DFT results

formula	space group	case	functional	remark	result	expt.
InPdPtLa	P-6m2, No. 187	Pt-site Ni, 1 out of 8	PBEsol	-	ΔE_sub 1.21 eV	-
(10-10) ReB2-type ruthenium diboride surface	P63/mmc, No. 194	10.0-Å-thick slab	WC	-	WF 4.95 eV	-
TiNbWN3	P3m1	neutral N vacancy (next to 3 Nb and 3 W), 24-atom cell	r2SCAN	-	average outward breathing displacement of the defect's nearest neighbours -0.006 Å; maximum change in position of a host atom 0.035 Å	-
(010) MnTiSb surface	Pnma, No. 62	7.6-Å-thick slab	r²SCAN+rVV10	doubtful	magnetic moment 0.67 μB per atom	-
(100) TaBa2RbO5 surface	Immm, No. 71	4.0-Å-thick slab	r2SCAN	-	E_surf 0.47 J m-2	-
AgPdSc2	Fm-3m, No. 225	neutral Sc-on-Pd antisite defect, 32-atom supercell	PBEsol+DMFT	-	max. long-lived d moment (PM state) 0.026 μ_B; largest unscreened (instantaneous) d-shell local moment 0.762 μ_B	-
ruthenium	R-3m, No. 166	-	r2SCAN	-	average volume per atom 13.5 Å3/atom	Ru (P63/mmc): volume = 13.55 Å³/atom (diffraction)
Ca3NiGa3	P-1	Sc substituting for Ca (next to 6 Ga and 2 Ni), 1 in 12	HSE06	-	density of states N(E) averaged over approximately EF ± 0.4 eV 0.477 states/eV per atom	-
(001) CoMg4 surface	C2/c, No. 15	15.6-Å-thick slab	HSE06	doubtful	WF 3.33 eV	-
tantalum disulfide	R-3m, No. 166	Ta-site Zn, 12.5% Zn-doped	rVV10	doubtful	density of states N(E) averaged over approximately EF ± 0.4 eV 0.388 states/eV per atom	-
WMo7Ta	Imm2, No. 44	-	PBEsol	-	average volume per atom 15.6 Å3/atom	-
Al2LaSi2	Fmmm, No. 69	-	PET-OMat-S (machine-learned potential)	-	average volume per atom 19.6 Å3/atom	-
AlCaF6	Fm-3m, No. 225	-	SevenNet-0 (machine-learned potential)	-	isotropic shear modulus μ (Hill approximation) 22.12 GPa; Young's modulus (Voigt–Reuss–Hill average) 58.60 GPa; stiffness matrix element C11 127.9 GPa; stiffness matrix element C12 19.59 GPa; stiffness matrix element C44 10.91 GPa; ν (Hill average) 0.325	-
Zn3MgS3Te	P3m1, No. 156	-	HSE06	-	theoretical largest eigenvalue gap in the neighborhood of the Fermi level 1.329 eV; theoretical electronic gap between occupied and empty levels 1.329 eV	-
Zn2CuPdBa4	P-6m2, No. 187	-	PBEsol	-	density of states N(E) averaged over approximately EF ± 0.4 eV 0.830 states/eV per atom	-
(100) AgRbO2 surface	C2/c, No. 15	13.1-Å-thick slab	PBEsol	-	E_surf 0.41 J m-2	-